DFT results

SrAuAl intermetallic (space group Pnma, no. 62) by isotropic Eliashberg theory in r2SCAN => r2SCAN superconducting transition temperature from isotropic Eliashberg theory 0.0 K
RhBe2 (space group Fd-3m) by isotropic Eliashberg theory in r2SCAN => r2SCAN superconducting transition temperature from isotropic Eliashberg theory 0.3 K; vs expt.: RhBe2 (phase not stated): superconducting temperature = 1.37 K
silver telluride AgTe2 (space group Pa-3, no. 205) by isotropic Eliashberg theory in r2SCAN => r2SCAN superconducting transition temperature from isotropic Eliashberg theory 2.7 K
lithium aluminum boride LiAlB4 (space group P6/mmm, no. 191) by isotropic Eliashberg theory in r2SCAN => r2SCAN superconducting transition temperature from isotropic Eliashberg theory 12.8 K
mercury niobium oxide Hg2Nb4O5 (space group P4/mmm, no. 123) by isotropic Eliashberg theory in r2SCAN => r2SCAN superconducting transition temperature from isotropic Eliashberg theory 2.1 K
yttrium ruthenium hydride Y2RuH6 (space group Fm-3m, no. 225) by isotropic Eliashberg theory in r2SCAN => r2SCAN superconducting transition temperature from isotropic Eliashberg theory 1.6 K
KNb4O5F (space group P4/mmm) by isotropic Eliashberg theory in r2SCAN => r2SCAN superconducting transition temperature from isotropic Eliashberg theory 0.0 K
ThCr2Si2-type Ir2YSi2 by isotropic Eliashberg theory in r2SCAN => r2SCAN superconducting transition temperature from isotropic Eliashberg theory 0.0 K; vs expt.: Ir2YSi2 (P4/nmm): superconducting temperature = 2.52 K (by heat capacity, on a polycrystal)
Li2CdB2 (space group P-6m2) by isotropic Eliashberg theory in r2SCAN => r2SCAN superconducting transition temperature from isotropic Eliashberg theory 3.2 K
Cu3Tl2In2Ga8 intermetallic (space group I4/mmm, no. 139) by isotropic Eliashberg theory in r2SCAN => r2SCAN superconducting transition temperature from isotropic Eliashberg theory 3.2 K
PtCuBe2 (space group I4/mmm) by isotropic Eliashberg theory in r2SCAN => r2SCAN superconducting transition temperature from isotropic Eliashberg theory 1.7 K
Ti3In intermetallic (space group Pm-3n, no. 223) by isotropic Eliashberg theory in r2SCAN => r2SCAN superconducting transition temperature from isotropic Eliashberg theory 3.0 K
Th2Ag intermetallic (space group I4/mcm, no. 140) by isotropic Eliashberg theory in r2SCAN => r2SCAN superconducting transition temperature from isotropic Eliashberg theory 3.9 K; vs expt.: superconducting temperature = 2.26 K
LiY2MgRh8 intermetallic (space group P-4m2, no. 115) by isotropic Eliashberg theory in r2SCAN => r2SCAN superconducting transition temperature from isotropic Eliashberg theory 7.9 K
B1 zirconium nitride by isotropic Eliashberg theory in r2SCAN => r2SCAN superconducting transition temperature from isotropic Eliashberg theory 13.6 K; vs expt.: superconducting temperature = 10 K
LaMgCd intermetallic (space group P-6m2, no. 187) by isotropic Eliashberg theory in r2SCAN => r2SCAN superconducting transition temperature from isotropic Eliashberg theory 3.4 K